DFT results

1. Mn2CoNiSb2 (R3m): MACE-MPA-0 (machine-learned potential) average volume per atom 17.0 A^3/atom
2. w-BN (P63mc), -1.2% uniaxial strain along [1-100]: PBE average volume per atom 5.9 A^3/atom; vs experiment: unstrained BN (F-43m): volume 5.91 Å³/atom (diffraction)
3. Si2CGe (Cm), +2% biaxial strain in the (010) plane: CHGNet 0.3.0 (machine-learned potential) (remark: doubtful: it relaxed to a cell whose proportions differ from the given one's by over 8%) average volume per atom 15.0 A^3/atom
4. NbN (Fm-3m): PW91 average volume per atom 11.1 A^3/atom; vs experiment: volume 10.47 Å³/atom (diffraction)
5. GeSi3 (R3m), -2.4% uniaxial strain along [0001]: Tersoff (force field) average volume per atom 20.3 A^3/atom
6. PtAgRu3 (R3m): PBE average volume per atom 14.9 A^3/atom
7. Fe2PtMn9 (P4/mmm): LDA average volume per atom 10.4 A^3/atom
8. TiMoN2 (P-6m2), at 9 GPa: PBEsol average volume per atom 9.5 A^3/atom